Simulation summary

compound; symmetry; system; functional; calculated smallest direct gap [eV]; observed
KH3F4; R-3c, no. 167; +4.5% strain along the [1-100] axis, no transverse cell relaxation; PBE; 7.152; -
hexagonal CdTe; P63mc, no. 186; -; HSE06@PBE; 1.538; CdTe (P63mc): band gap 1.47 eV (film, UV-Vis absorption)
BaSrZr2O6; P4/mmm, no. 123; pressurized to 6 GPa; HSE06@PBE; 5.248; -
LiAgSe; P4/nmm; -; PBE0; 2.575; -
BaSrTi2O6; P4mm, no. 99; -; GW (G0W0 from PBE); 3.866; BaSrTi2O6 (alloy, Pm-3m): smallest direct gap 3.96 eV (film, optical transmittance)
ZrSnO4; Cmmm, no. 65; -; TPSS; 2.146; -
RbInClBr; P4mm, no. 99; -; HSE06@PBE; 3.684; -
tetragonal BaTiO3; P4mm; -0.75% biaxial strain in the (100) plane; GW (G0W0 from PBE); 3.583; unstrained BaTiO3 (tetragonal, P4mm): smallest direct gap 3.05 eV (single crystal, 298 K, from k^2 extrapolation, optical absorption edge)
TaNb2VO10; Pm, no. 6; pressurized to 6 GPa; PBEsol0; 3.472; -
CdGeCS; Pmm2; on the lattice of ZnGeCS; HSE06+D3(BJ); 1.160; -
wurtzite GaSb; P63mc, no. 186; -; MS2; 0.308; GaSb (P63mc): band gap 0.84 eV (nanostructure, monochromated valence EELS onset)
SrCd2P2; P-3m1, no. 164; -; LDA; 0.655; band gap 1.29 eV (a direct gap, at 298 K, by photoluminescence, on a powder)
Ga3P2As; P3m1, no. 156; lattice fixed to that of Al3P2As; HSE06@PBE; 1.989; -
Ge2ZrTiO6; Fm-3m, no. 225; -; SCAN; 1.845; -
rock salt LiCl; -; under biaxial strain of -1% in the (001) plane; GW (G0W0 from PBE); 9.137; unstrained LiCl (Fm-3m): band gap 9.4 eV
Al4S3Se3; P2/m; -1.5% uniaxial strain along [100]; HSE06@PBE; 1.305; -
BeSe; Fm-3m, no. 225; -; HSE06; 4.113; BeSe (zincblende, F-43m): smallest direct gap 5.5 eV (direct gap at zone centre)
Bi4S3Te3; -; sheet; PBEsol; 0.708; -
MgZnO2; Pmn21, no. 31; +1% equibiaxial strain in (001), other strain components zero; HSE06@PBE; 3.451; MgZnO2 (alloy, P63mc): band gap 4.5 eV (film)
Ag6BiSbSe6; R3, no. 146; shear strain of +1.5% between the [11-20] and [1-100] directions; HSE06@PBE; 1.937; -
GaY3N4; P3m1, no. 156; -; revPBE; 1.219; -
Cu2ClBr; R-3m, no. 166; -; LDA; 0.217; -
SnGeSeTe; Pmc21, no. 26; under biaxial strain of +1% in the (100) plane; HSE03; 0.977; -
InAl3N4; Cm, no. 8; -; PBE0@PBE; 3.969; -